First-principles data

| Formula | Space group | System | lab value | Theory | Remark | Result |
|---|---|---|---|---|---|---|
| Ba<sub>2</sub>H<sub>2</sub>AtCl | P4mm, No. 99 | - | - | optB88-vdW | - | mean atomic volume 28.1 Å³/atom |
| NbTa<sub>2</sub>Mo<sub>3</sub> | Amm2, No. 38 | - | - | r²SCAN+SOC | - | mean atomic volume 16.7 Å³/atom |
| Sr<sub>2</sub>SnO<sub>3</sub>F<sub>2</sub> | P4/nmm, No. 129 | - | - | DFT (r2SCAN) | - | lowest zone-center optical phonon frequency (negative if imaginary) 34.06 cm⁻¹; mean clamped-ion dielectric constant 3.064; static refractive index n(0) averaged over directions 1.750; birefringence (n<sub>e</sub> − n<sub>o</sub>) -0.060 |
| InAl<sub>4</sub>N<sub>3</sub>As<sub>2</sub> | I-4m2, No. 119 | - | - | DFT (LDA) | - | formation energy per atom -0.81 eV per atom |
| La<sub>2</sub>H<sub>2</sub>Te<sub>2</sub>SeS | Pm, No. 6 | - | - | MS1 | - | hole conductivity effective mass (directional harmonic mean) 0.718 m₀ |
| CaLaCd<sub>2</sub>Si<sub>2</sub> | Imm2, No. 44 | - | - | DFT-PBEsol | - | average DOS within approximately ±0.4 eV of the Fermi level 0.482 states/eV per atom; Γ-point frequency of the computational cell's topmost phonon branch 308.7 cm⁻¹ |
| GaAlP2 | R3m | +1.5% biaxial strain in the (0001) plane | - | DFT (r2SCAN) | - | lattice constant a 3.920 Å; lattice parameter c 18.79 Å; crystal density 3.160 g/cc; mean NN distance 2.368 Å; distance from gallium to the closest atom in its first coordination shell 2.369 Å; longest Ga bond length in the first coordination shell 2.391 Å |
| ReNb<sub>2</sub>S<sub>2</sub>Se<sub>4</sub> | P3m1, No. 156 | - | - | DFT-PBEsol | - | net magnetization 0.08 μ_B/atom |
| Zr<sub>3</sub>CoZn<sub>2</sub> | P4/mmm, No. 123 | - | - | HSEsol | not the ground state; doubtful | average DOS within approximately ±0.2 eV of the Fermi level 0.333 states/eV per atom |
| CsBrF<sub>6</sub> | R-3m, No. 166 | +2.25% equibiaxial strain in (11-20) | unstrained CsBrF6 (R-3): volume = 17.48 Å³/atom (diffraction) | DFT (r2SCAN) | - | mean atomic volume 19.3 Å³/atom |
| TiAuIn | F-43m, No. 216 | +1% equibiaxial strain in (001) | - | r²SCAN0 | - | calculated band gap 1.44 eV |
| Zn<sub>2</sub>InN | R-3m, No. 166 | - | - | DFT-PBEsol | - | K<sub>0</sub> 84 GPa |
| In<sub>2</sub>Si<sub>4</sub>O<sub>11</sub> | P-1, No. 2 | - | - | rVV10 | - | K<sub>0</sub> 66 GPa |
| NbRuCu2 | P4/mmm | - | - | PET-MAD-S 1.6 (machine-learned potential) | - | elastic stiffness constant C<sub>44</sub> 98.29 GPa; ν (Hill average) 0.339; longitudinal sound speed in the polycrystalline material 5.221 km/s; polycrystalline transverse sound velocity 2.575 km/s; elastic-constant Debye temperature T<sub>D</sub> 360.1 K |
| rhombohedral Ba<sub>2</sub>BiTaO<sub>6</sub> | - | -1% equibiaxial strain in (10-10) | - | DFT-PBEsol | - | E<sub>strain</sub> 1.008 meV/atom; average in-plane normal stress (+ tensile, − compressive) -1.546 GPa |
| In<sub>4</sub>BAs<sub>2</sub>PSb<sub>2</sub> | Cm, No. 8 | -1.6% equibiaxial strain in (001) | - | HSE12s+SOC | - | mean atomic volume 26.0 Å³/atom |